cubic Ca2Ge, (001) biaxial strain, ε = -0.75% by DFT (PBEsol) → average volume per atom 29.6 Å3/atom [measured: unstrained Ca2Ge (P63mc): volume = 31.39 Å³/atom (diffraction)]
tetragonal Y3Au2Ag (space group P4/mmm) by HISS+SOC → average volume per atom 23.5 Å3/atom
trigonal Zn3Hg3Se5Te (space group P3m1) by AM05 → average volume per atom 26.8 Å3/atom
rhombohedral Cu2Ni3Sn2 (space group R-3m) by HSE06 hybrid DFT → average volume per atom 13.9 Å3/atom
Ruddlesden-Popper K3Zn2F7, (100) biaxial strain, ε = +0.8% by optB88-vdW → average volume per atom 15.1 Å3/atom [measured: unstrained K3Zn2F7 (I4/mmm): volume = 14.54 Å³/atom (diffraction)]
trigonal GeSiC (space group P3m1), at 12 GPa by DFT-LDA → average volume per atom 12.4 Å3/atom
AlN (space group R3m), +1.6% uniaxial strain along [0001] by DFT (PBEsol) → average volume per atom 10.6 Å3/atom [measured: unstrained AlN (P63mc): volume = 10.43 Å³/atom (diffraction)]
monoclinic BaMoO4 (space group P2_1/m) by HSE06 hybrid DFT → average volume per atom 17.7 Å3/atom [measured: BaMoO4 (I41/a): volume = 16.67 Å³/atom (298 K, diffraction)]
triclinic MgZn2Cd2Te5 (space group P1) by PET-OMat-S (machine-learned potential) → average volume per atom 33.1 Å3/atom
monoclinic NaLiHg2I6 (space group Cm) by r2SCAN meta-GGA → average volume per atom 38.5 Å3/atom
zinc-blende BP by r2SCAN meta-GGA → average volume per atom 11.6 Å3/atom [measured: volume = 11.77 Å³/atom (diffraction)]
tetragonal YScCu2 (space group P4/mmm) by HSEsol → average volume per atom 18.6 Å3/atom
monoclinic ordered CdS0.25Se0.75 (space group Pm), (001) biaxial strain, ε = +0.8% by PET-OMat-S (machine-learned potential) → average volume per atom 29.2 Å3/atom
rhombohedral ordered AlAs0.8Sb0.2 (space group R3m) by PET-OMAD-S (machine-learned potential) → average volume per atom 24.1 Å3/atom
SrCu2 (space group P6/mmm) by DFT-LDA → average volume per atom 20.3 Å3/atom
YCu3Al2 (space group P6/mmm) by r2SCAN+SOC → average volume per atom 15.7 Å3/atom
cubic ordered Mg0.25Zn0.75Te (space group P-43m), (110) biaxial strain, ε = -1.5% by DFT-LDA → average volume per atom 28.7 Å3/atom
NaLi5H4At2 (space group C222) by PET-MAD-S 1.6 (machine-learned potential) → average volume per atom 16.1 Å3/atom
ZrAg5O3 (space group P31m) by r2SCAN meta-GGA → average volume per atom 15.3 Å3/atom
NaInAs2O7 (space group C2) by WC → average volume per atom 13.5 Å3/atom [measured: NaInAs2O7 (C2/c): volume = 13.10 Å³/atom (293 K, diffraction)]
Al4PAs3 (space group P-4m2), +2% biaxial strain in the (001) plane by GFN1-xTB (tight binding) → average volume per atom 21.9 Å3/atom
MgHfN2 (space group R-3m) by PET-MAD-S 1.6 (machine-learned potential) → average volume per atom 11.2 Å3/atom
tetragonal BaPdZn3 (space group I4mm) by PET-OMAD-S (machine-learned potential) → average volume per atom 20.8 Å3/atom
tetragonal Hg2Mg2Se3Te (space group P-4m2), (100) biaxial strain, ε = +0.8% by r2SCAN meta-GGA → average volume per atom 29.5 Å3/atom